DFT results

According to DFT (LDA), NiRuSi (space group #216) has a formation energy of 0.03 eV per atom. According to MACE-MPA-0+D3(BJ) (machine-learned potential), CuNbO₃ (space group #161) has a formation energy of -1.94 eV per atom. At the DFT-PBE level, CoFeNiPt (space group #47) shows a formation energy of -0.14 eV per atom. At the PBE+U level, Ag₈B₆Eu₃ (space group #69) shows a formation energy of 0.34 eV per atom. According to DFT-r2SCAN, β-silicon nitride (space group #176) has a formation energy of -1.28 eV per atom. Experiment gives it a formation enthalpy of -828 kJ/mol (powder, 298.15 K, fluorine combustion calorimetry). According to DFT-PBEsol, B1-molybdenum mononitride has a formation energy of -0.25 eV per atom. Experiment gives MoN (phase not stated) a formation enthalpy of -17 kcal/mol. At the DFT-PBEsol level, ferroferric oxide (Fe₃O₄) (space group #216) shows a formation energy of -1.19 eV per atom. Experimentally, Fe3O4 (α, Fd-3m) has a formation enthalpy of -267.9 kcal/mol (298 K). According to rSCAN, MgCdIn4O8 (space group F-43m) (remark: doubtful: it includes the strain energy of another functional's geometry) has a formation energy of -1.93 eV per atom. According to MACE-MPA-0 (machine-learned potential), S₂SeSn₃ (space group #71) has a formation energy of -0.41 eV per atom. According to DFT-r2SCAN, CdZnS2 (space group P3m1) (remark: doubtful: it includes the strain energy of another functional's geometry) has a formation energy of -0.87 eV per atom. According to DFT-PBE, Al₈CoLu₂ (space group #123) (remark: doubtful: it includes the strain energy of another functional's geometry) has a formation energy of -0.43 eV per atom. At the optB88-vdW level, B₂MnV (space group #38) (remark: doubtful: it includes the strain energy of another functional's geometry) shows a formation energy of -0.58 eV per atom. At the PBE+U level, LaMn₅O₁₃Sr₄ (space group #6) shows a formation energy of -2.67 eV per atom. According to PET-OMat-S (machine-learned potential), VSn2NbSe8 (space group P2/m) (remark: doubtful: it includes the strain energy of another functional's geometry) has a formation energy of -0.47 eV per atom. At the DFT-PBEsol level, GeSSe (space group #156) (remark: doubtful: it includes the strain energy of another functional's geometry) shows a formation energy of -0.21 eV per atom. At the DFT-PBE level, AuMn₂Zn (space group #123) (remark: doubtful: it includes the strain energy of another functional's geometry) shows a formation energy of 0.05 eV per atom. According to RPBE, LuO₇ScSi₂ (space group #5) (remark: doubtful: it includes the strain energy of another functional's geometry) has a formation energy of -2.94 eV per atom. At the LAK level, CoPtSi₄ (space group #166) (remark: doubtful: it includes the strain energy of another functional's geometry) shows a formation energy of -0.27 eV per atom. At the PET-OMAD-S+D3(BJ) (machine-learned potential) level, HgPbSeTe (space group #186) shows a formation energy of -0.03 eV per atom. At the LAK level, I₄Li₂Mg (space group #111) (remark: doubtful: it includes the strain energy of another functional's geometry) shows a formation energy of -1.43 eV per atom. According to DFT-r2SCAN, Sn₃Th₅ (space group #193) has a formation energy of -0.57 eV per atom. In experiments on it, the formation enthalpy is -510 kJ/mol, or -0.661 eV per atom (give or take 0.021, by direct synthesis calorimetry). According to DFT (LDA), AgGaO2 (space group P3m1) has a formation energy of -1.13 eV per atom. According to DFT-PBE, CuZr (space group #129) (remark: doubtful: it includes the strain energy of another functional's geometry) has a formation energy of -0.11 eV per atom. According to rSCAN, AlB₃N₂Sb₂ (space group #156) (remark: doubtful: it includes the strain energy of another functional's geometry) has a formation energy of 0.28 eV per atom.